Compound & Symmetry & System & Method & Remark & Result & experiment \\
\hline
TiIrO4 & Cmmm & - & DFT (PBEsol) & - & mean density of states in a window of roughly ±0.4 eV centred on EF 0.364 states/eV per atom & - \\
TiNbGe2Si2 & C2 & - & DFT (PBEsol) & - & cell volume per atom 14.9 Å³ per atom & - \\
Sb2STe2 (010) surface & C2/m & film 6.2 angstroms in thickness & DFT (PBE) & - & ⟨dNN⟩ 2.661 angstrom; smallest interatomic separation 2.346 angstrom & - \\
Sb2SeTe2 & R3m & - & RPBE+D3(BJ) & - & theoretical minimum direct band gap 0.219 eV & Sb2SeTe2 (alloy, R-3m): band gap 0.24 eV (300 K, infrared transmission) \\
ordered AlTe0.25Se0.25S0.5 & P3m1 & neutral point defect V_S (site 2 of 2), vs. pure elements, 72 atoms/cell & r²SCAN+rVV10 & doubtful: it includes the strain energy of another functional's geometry & E_form 4.41 eV & - \\
SrTiO3 & P4/mmm & point defect N_O (site 2 of 2), 16.7% N-doped, under +1% (001) epitaxial strain & revTPSS & - & net magnetic moment of the simulation cell (spin only) 1 μ_B; largest on-site spin moment 0.519 μ_B & - \\
ordered Mg7Si0.5Ge0.5N6 & I222 & - & PET-OMAD-S (machine-learned potential) & - & Hill shear modulus 78.64 GPa; E_VRH 193.3 GPa; highest phonon frequency at q = 0 for the cell used in the calculation 820.0 cm^-1; Mg7SiN6–Mg7GeN6 mixing energy (Ibam endmembers as reference) 1.696 meV atom⁻¹ & - \\
MoSSe & - & point defect As_S in a sheet, with 14.3% arsenic & PW91 & doubtful & WF 5.29 eV & - \\
ordered Zr0.5Ti0.5Si (010) surface & Pmc21 & film 15.4 angstroms in thickness & DFT (PBEsol) & - & surface energy per unit area 2.54 J/m² & - \\
ordered Sn0.5Ge0.5S2 & P2/m & nanosheet, 3 monolayers & DFT-LDA & - & theoretical energy band gap 0.75 eV & - \\
ordered Mg0.75Zn0.25S & P-6m2 & point defect In_Zn, on 1 of 4 sublattice sites & DFT (PBEsol) & doubtful: the moment doesn't fit the electron count, so bands are partly filled on this k-mesh & net magnetic moment of the simulation cell (spin only) 0.553 μ_B; largest on-site spin moment 0.155 μ_B & - \\
ordered InTe0.25Se0.5S0.25 & P3m1 & neutral point defect V_In (site 1 of 4), vs. pure elements, 32 atoms/cell & WC & doubtful: it includes the strain energy of another functional's geometry & E_form 2.84 eV & - \\